| Compound | Symmetry | Case | Method | Remark | Result | measured |
|---|---|---|---|---|---|---|
| BaPb2Te2Se | No. 71 | at the lattice parameters of SrPb2Te2Se | r2SCAN | - | Debye temperature from elastic constants 172.9 K | - |
| phosphorus trifluoride (PF3) | No. 40 | - | GW (G0W0 from r2SCAN) | - | photon energy at which the absorption coefficient reaches 10 μm⁻¹ 10.62 eV; optical constant k at λ = 589 nm 0.000 | - |
| LaCo | No. 194 | +1% (0001) biaxial strain | r2SCAN | doubtful | net magnetization 0.3 μB per atom | - |
| double perovskite La2ZnIrO6 | - | external pressure of 2.5 GPa | r2SCAN | - | maximum spin magnetic moment on a single atom 0.638 μB | La2ZnIrO6 (monoclinic double perovskite, P21/c) at ambient pressure: ordered moment = 0.87 μB (for Ir, 1.8 K, neutron powder diffraction) |
| zinc telluride (ZnTe) | No. 181 | - | Stillinger-Weber (force field) | doubtful: it relaxed to a cell whose proportions differ from the given one's by over 8% | bulk modulus K 65 GPa | ZnTe (cubic ZnS type, F-43m): bulk modulus = 51 GPa (mean cation polyhedral modulus, equals crystal's by symmetry) |
| RbZn2Br5 | No. 5 | - | r2SCAN | - | formation energy -1.4 eV atom⁻¹ | - |
| BaSb2Nb2O9 | No. 139 | - | HSE06+D3(BJ) | - | computed bandgap energy 2.8 eV | - |
| MnNi2Al | No. 65 | at the lattice parameters of MnPt2Al | PBEsol+DMFT | - | largest long-lived d-shell local moment in the paramagnetic state 3.772 μB; maximum instantaneous local moment of a d shell 3.882 μB | - |